Simulation summary

We ran PBEsol on Fe₃Pt₂Pd (P4/mmm) (parallel magnetic moments) and found that its theoretical band gap is 0.00 eV.
When Fr₂KAlCl₆ (Fm3̄m) is calculated with r2SCAN, the E_form is -2.11 eV atom⁻¹.
Measurements on MnSi (P213) find an ordered moment of 0.4 μB (cubic B20, for Mn, helimagnetic ordered state). We ran r2SCAN+rVV10 on B20 MnSi (P213) and found that its density of states within about 0.2 eV of the Fermi energy is 0.284 states/eV per atom, its spin polarization near the Fermi level is -48.52 % and its largest single-site spin moment (m_max) is 2.241 μ_B.
We ran HSEsol on Ca₃SrTa₂O₉ (P3̄m1) and found that its theoretical band gap is 4.52 eV.
When La5YAs6 (C2/m) is calculated with r2SCAN, the E_form is -1.84 eV atom⁻¹.
When Ruddlesden–Popper K₂SrTa₂O₇ (-2% [110] uniaxial strain) is calculated with PBEsol, the hole effective mass mh* harmonically averaged over directions is 1.889 m0, the E_strained − E_unstrained is 3.758 meV/atom and the σ (uniaxial, tension positive) is -4.220 GPa.
We ran vdW-DF-cx on NbGaF₃ (Pm3̄m) (remark: doubtful: it includes the strain energy of another functional's geometry) and found that its E_form is -1.77 eV atom⁻¹.
When In₇N₃P₃As (Imm2) is calculated with PET-OMAD-S (machine-learned potential), the V/N is 21.0 Å3/atom.
We ran r2SCAN on Ti₂Ir₂In (P4/mbm) and found that its calculated density is 11.91 g/cc, its avg. NN distance rNN is 2.694 angstrom, its a is 7.477 angstrom, its c-axis lattice parameter is 2.967 angstrom and its mean distance between the iridium site and the 11 closest atoms is 2.773 angstrom.
When PtPdCdIn (Pmmm) is calculated with r2SCAN+rVV10, the density of states within about 0.2 eV of the Fermi energy is 0.372 states/eV per atom.
We ran PBEsol on Cd₃BeSSe₃ (P3m1) (remark: without LO-TO splitting) and found that its highest phonon wavenumber at q = 0 (without LO–TO splitting) is 527 cm-1.
When Re₃Ge (Pm3̄n) is calculated with rev-vdW-DF2, the density of states within about 0.2 eV of the Fermi energy is 0.964 states/eV per atom.
We ran r2SCAN+D3(BJ) on AsOF (Cc) and found that its hole effective mass mh* harmonically averaged over directions is 1.790 m0.
Experimentally, HfO2 (Pbca) has a = 5.06, b = 10.017, c = 5.228 Å (diffraction, on the paper's own axes). Experimentally, unstrained HfO2 (phase not stated) has a density of 10.2 g/cm³. When orthorhombic-I hafnium oxide (-1% [100] uniaxial strain) is calculated with r2SCAN, the a is 4.990 angstrom, the lattice parameter b is 9.994 angstrom, the c-axis lattice parameter is 5.217 angstrom, the calculated density is 10.75 g/cc, the avg. NN distance rNN is 2.067 angstrom and the shortest bond length from Hf to its first coordination sphere is 2.034 angstrom.
When GeTiO₃ (P4mm) is calculated with AM05, the hole effective mass mh* harmonically averaged over directions is 0.651 m0.
We ran SevenNet-l3i5 (machine-learned potential) on TaNb₆Co₆ (R3̄m) and found that its E_form is -0.21 eV atom⁻¹.
We ran SevenNet-0 (machine-learned potential) on CoPd₄Ni₂Cu (P4mm) (under biaxial strain of -1% in the (001) plane) and found that its E_strained − E_unstrained is 0.831 meV/atom and its mean in-plane normal stress in the tension-positive convention is -1.014 GPa.
When Rh6CoCuGa8 (I4/mmm) is calculated with N12 (remark: doubtful: it includes the strain energy of another functional's geometry), the E_form is -0.68 eV atom⁻¹.
We ran PBEsol on Pt2Co5Ni3 (P3m1) and found that its density of states within about 0.2 eV of the Fermi energy is 1.072 states/eV per atom, its spin polarization near the Fermi level is -69.03 % and its largest single-site spin moment (m_max) is 1.837 μ_B.
We ran PBEsol on BaMoSe₃ (Pm3̄m) and found that its bulk modulus B0 is 80 GPa.
We ran PBEsol+DMFT on Ti₂InN MAX phase (under biaxial strain of +1.5% in the (0001) plane) and found that its largest local d moment surviving at long times in the paramagnet is 0.119 μ_B, its maximum instantaneous local moment of a d shell is 1.565 μ_B and its m*/m_band is 1.215.
When PdSn3 (Cmce) (+1% biaxial strain in the (001) plane, other dimensions held) is calculated with LDA, the theoretical band gap is 0.00 eV.
When CeFeGe₂ (Cmcm) is calculated with r2SCAN, the V/N is 18.2 Å3/atom.
We ran r2SCAN+rVV10 on Mg2Ge5ZnO8 (P4mm) (at 1.5 GPa) and found that its V/N is 13.1 Å3/atom.
When LuScH2Br4 (P-6) is calculated with vdW-DF-cx (remark: doubtful: it includes the strain energy of another functional's geometry), the E_form is -1.75 eV atom⁻¹.
We ran r2SCAN on Pt3Ge (I4/mcm) (at 9 GPa) and found that its V/N is 14.8 Å3/atom.
When ScBiO₄ (Cmmm) (at 6 GPa) is calculated with BLYP, the V/N is 13.6 Å3/atom.
We ran HSE06 on TiRh₂Al (Fm3̄m) and found that its density of states within about 0.2 eV of the Fermi energy is 0.469 states/eV per atom and its average vF is 4.592 10⁵ m/s.
We ran PBEsol on MnFe₂Al₄ (R3̄m) (at 10 GPa) (remark: doubtful) and found that its volumetric strain is -6.317 %.
We ran PET-MAD-S 1.6+D3(BJ) (machine-learned potential) on C₂₂H₁₄N₂ (P2₁/c) (at 4.5 GPa) and found that its lowest zone-center optical phonon frequency (negative if imaginary) is 57.81 cm-1.
We ran HSE06 on ZrAu₂Al (P6₃/mmc) and found that its theoretical band gap is 0.00 eV.
When LaCrO4 (I41/a) (spins ferromagnetic) is calculated with r2SCAN, the E_form is -2.80 eV atom⁻¹.